Simulation summary

Formula; Space group; Method; Remark; Average volume per atom [Å3/atom]; expt.
ordered YHf0.5Zr0.5Zn6; P-6m2, No. 187; PET-OMat-S (machine-learned potential); -; 17.5; -
YMn2Ga4; I4/mmm, No. 139; PET-OMat-S (machine-learned potential); -; 16.0; -
Mg2AgInS4; Fmm2, No. 42; AM05; -; 23.8; -
Pt7Cu2; P-31m, No. 162; hybrid DFT (HSE06); -; 14.5; -
WIr2Co; Ama2, No. 40; DFT (r2SCAN); doubtful; 13.7; -
SrY4In5; P4/mmm, No. 123; MACE-MPA-0 (machine-learned potential); -; 28.1; -
Ba2IrAl; R3m, No. 160; hybrid DFT (HSE06); -; 37.3; -
In2SnSe; I-42d, No. 122; DFT (r2SCAN); -; 33.2; -
YZrZn6; P-6m2, No. 187; DFT-PBEsol; -; 16.6; -
V3W2Al; P4/mmm, No. 123; PET-OMat-S (machine-learned potential); -; 14.7; -
MgGaAlS3Se; Cm; DFT (r2SCAN); -; 22.9; -
Mg2Zn4Se5Te; Cm, No. 8; DFT-PBEsol; -; 24.6; -
GdCoSi3; I4mm, No. 107; CHGNet 0.3.0 (machine-learned potential); -; 15.8; -
ZrTaC2; Pmmn, No. 59; mBEEF; -; 11.8; -
Au8InSn2; C2/m, No. 12; DFT-PBEsol; -; 18.6; -
SrHOI; Pnma, No. 62; DFT-PBEsol; -; 21.4; -
Au2HgSiSTe3; Cm, No. 8; PET-OMat-S (machine-learned potential); -; 29.6; -
A15 V3Pd; -; DFT (r2SCAN); doubtful: the cells may be in different spin or electronic states, so their differences needn't come from the stated change; 13.7; volume = 13.96 Å³/atom (diffraction)
Pb4CdS3Se2; R3m; DFT-PBEsol; -; 25.4; -
Ta2RuRhGaAl; Amm2, No. 38; hybrid DFT (HSE06); -; 15.1; -
Mg5Pt3; I4/mcm, No. 140; DFT-PBEsol; -; 17.3; -
AsTe; C2/m, No. 12; rVV10; -; 28.4; -
Sn2CdTe3; Fmmm, No. 69; DFT (LDA); -; 29.0; -
SrPdTe; Fdd2, No. 43; DFT-PBEsol; -; 26.3; -
ordered Ba2PdTe0.25S0.75; C2/m, No. 12; PET-OMAD-S+D3(BJ) (machine-learned potential); -; 31.8; -
Nb2AlC MAX phase; P63/mmc; DFT (r2SCAN); -; 14.5; -
RhPS; P213, No. 198; BEEF-vdW; -; 15.5; -
GaB3N4; P-43m; hybrid DFT (HSE06); -; 7.1; -
Cu2SbPS6; Cm, No. 8; BEEF-vdW; -; 24.9; -
MgPt4Ni4; I4/mmm, No. 139; hybrid DFT (HSE06); doubtful; 13.8; -
Ba4MgCd3; Im-3m; DFT-PBEsol; -; 36.4; -
Ti5B3Si2; C2/m; DFT-PBEsol; -; 13.1; -